{"compound": "TiB2", "space_group": "P-3m1", "system": "(0001) surface plane", "method": "DFT-r2SCAN", "specific surface energy [J/m2]": 1.19}
{"compound": "Y10Pt5Sn", "space_group": "P4/nbm", "method": "DFT-r2SCAN", "remark": "the magnetic order is undecided", "maximum on-site magnetic moment [μ_B]": 0.05, "saturation magnetic polarisation J_s [T]": 0.03, "abs(P(E_F)) [%]": 2}
{"compound": "BeSnF4", "space_group": "R3", "method": "DFT-HSE06", "calculated minimum direct energy gap [eV]": 5.77}
{"compound": "CsCuHfS3", "space_group": "Cmcm", "measured": "band gap 1.7 eV (powder, diffuse reflectance)", "method": "DFT-HSE06", "calculated minimum direct energy gap [eV]": 1.67, "calculated E_g^SOC [eV]": 1.67}